1. cubic BaSrNiSbO6 (space group F-43m): PBEsol calculated band gap 0.00 eV
2. monoclinic IrP2 (space group P2_1/c), (010)-oriented surface, film thickness 5.8 Å: HISS calculated band gap 1.12 eV [experiment: bulk IrP2 (arsenopyrite, P21/c): optical gap = 1.1 eV (single crystal, 295 K, contains 0.24 wt% Sn and 0.006 wt% Cu, optical absorption)]
3. Nb4NiPt3 (space group Fmm2): r2SCAN calculated band gap 0.00 eV
4. AgCuSn (space group I4/mmm), (100) surface, 4.1 Å film: PBEsol calculated band gap 0.00 eV
5. tetragonal AgPbTeF (space group P4/nmm): HSE06 calculated band gap 1.50 eV
6. orthorhombic CdHg3ZnSe5 (space group Imm2): HSE06 calculated band gap 0.52 eV
7. orthorhombic MgNiIn (space group Pnma): HSE06 calculated band gap 0.00 eV
8. monoclinic Cr2Ta2C3 (space group C2/m), (110)-oriented surface, film thickness 8.6 Å: HSE06 calculated band gap 0.00 eV
9. rhombohedral ordered CdSe0.6Te0.4 (space group R3m), (010)-oriented surface, film thickness 8.8 Å: SOGGA calculated band gap 1.30 eV [experiment: CdSe0.6Te0.4 (hexagonal, P63mc): band gap = 1.55 eV (film, optical absorption)]
10. ZrPdAg (space group P63/mmc), (11-20) surface, 4.7 Å film: r2SCAN+D3(BJ)+SOC calculated band gap 0.00 eV
11. hexagonal FrZnBi (space group P-6m2), (11-20)-oriented surface, film thickness 7.0 Å: PBEsol calculated band gap 0.64 eV
12. Ga4AlN2P3 (space group R3m), (11-20) surface, 7.2 Å film: SCAN+rVV10 calculated band gap 1.38 eV